First-principles data

## O5 P1 W1 in C2/c, #15
r2SCAN+U results
volume: 12.3 Å³/atom
observed: O5 P1 W1 (Pna21): volume = 13.67 Å³/atom (diffraction)

## U2Mn3Si5 in P4/mnc
r²SCAN results
volume: 15.4 Å³/atom

## Cr3 Mn3 Se8 in R-3m, #166
r²SCAN results
volume: 21.8 Å³/atom

## Ti6PdAl in C2/m
r²SCAN results
volume: 16.5 Å³/atom

## Sr2Rh12Si7 in P-6
r²SCAN results
volume: 15.1 Å³/atom

## Ca2YbTe3 in P-3m1
r2SCAN+rVV10 results
volume: 31.4 Å³/atom

## Nd(OH)Se in P21/m
r²SCAN results
volume: 18.6 Å³/atom

## Au4 Sb1 in I4/m, #87
r²SCAN results
volume: 19.0 Å³/atom

## SnSeS in P63mc
r2SCAN+rVV10 results
volume: 24.6 Å³/atom

## Ga9 Sc1 Y2 in P4/mmm, #123
r²SCAN results
volume: 18.4 Å³/atom

## B3 Mn1 Mo1 in Cmcm, #63
r²SCAN results
volume: 8.6 Å³/atom

## As1 Pt3 Te4 Y8 in R-3m, #166
r2SCAN+rVV10 results
volume: 26.8 Å³/atom

## Bi2 Ge2 La5 in Cmce, #64
r2SCAN+rVV10 results
volume: 32.1 Å³/atom

## Br7 Cs3 V1 in P4/mbm, #127
r2SCAN+U+rVV10 results
volume: 36.3 Å³/atom

## Br5 Cl1 Cs2 U1 in I4mm, #107
r2SCAN+U results
volume: 38.6 Å³/atom

## F6 Mo1 Na3 in P2_1/c, #14
r2SCAN+U results
volume: 13.1 Å³/atom